DFT results

According to HSE06, Ba$_2$Ag$_4$InSi$_3$ (P$\bar{4}$m2) has a formation energy from the elements of -0.2 eV/atom. At the PBEsol level, K$_3$InF$_6$ (I4/m) shows a formation energy from the elements of -2.7 eV/atom. At the PBEsol level, ZrGeO$_4$ (P4/nbm) (-1% (001) biaxial strain) shows a V/N of 10 A^3/atom. Experiment gives unstrained ZrGeO4 (I41/a) a volume of 10.41 Å³/atom (diffraction). According to HSE06+D3, C$_{10}$H$_6$Te$_2$ (P$\bar{1}$) has a computed electronic band gap of 2.8 eV. According to r²SCAN, GaAl$_6$Sb$_4$As$_3$ (R3m) (under biaxial strain of +3% in the (0001) plane, other dimensions fixed) has a ΔE vs. the undeformed cell of 21.18 meV/atom and an avg. in-plane stress (+ = tension) of 4.011 GPa. According to r²SCAN, Ru$_2$Pt$_3$Ag$_3$ (Pmm2) has a magnetic moment per atom of 0.7 μ_B/atom. At the r²SCAN level, TlAsP$_2$S$_6$ (P2$_1$) (using the TlSbP$_2$S$_6$ cell parameters) (remark: doubtful) shows an effective mass of electrons of 0.60 mₑ. At the PBEsol level, VGeO$_4$ (Pmmn) shows a magnetic moment per atom of 0.2 μ_B/atom. According to r²SCAN, BaMoSe$_3$ (P6$_3$/mmc) (4 GPa) has a computed electronic band gap of 0.0 eV. According to HSE06, Co$_3$Cu$_2$AgIn$_2$ (R3m) has a V/N of 16 A^3/atom. According to PET-OMat-S (machine-learned potential), Y$_8$Fe$_2$InGa$_5$ (I4/mmm) has a bulk modulus B$_0$ of 56 GPa. At the PBEsol level, alpha-Co (P6$_3$/mmc) (uniaxial [1$\bar{1}$00] strain of -1.6%) shows a unit-cell edge length a of 2.427 Å, a cell parameter along the c axis of 3.971 Å, a mass density of 9.551 g/cm^3, a ⟨d$_{NN}$⟩ of 2.427 Å, a shortest Co–X distance (X in the first shell) of 2.427 Å and a longest Co–X distance (X = first-shell neighbor) of 2.470 Å. In the lab, unstrained Co (α, hexagonal, P63/mmc) shows a density of 8.9 g/cm³. In the lab, unstrained Co (ε (hexagonal), P63/mmc) shows a = 2.507, c = 4.069 Å.